First-principles data

Crystal  Space group  Case  Functional  Remark  Static dielectric constant  lab value
rhombohedral KNbO3  R3m  -2% biaxial strain in the (11-20) plane  r²SCAN  doubtful  266.0  unstrained KNbO3 (Amm2): static permittivity = 700 (293 K, approximate value)
Mg<sub>2</sub>OS  Cmmm  -  r²SCAN+D3(BJ)-ATM  -  6.4  -
BaZnO<sub>2</sub> (barium zincate)  Cmcm  -  PBEsol  -  19.5  -
Pb2O3  P21/c  at 12 GPa  PBEsol  doubtful  27.6  Pb2O3 (P21/c) at ambient pressure: static permittivity = 15 (powder, 300 K, dielectric measurement)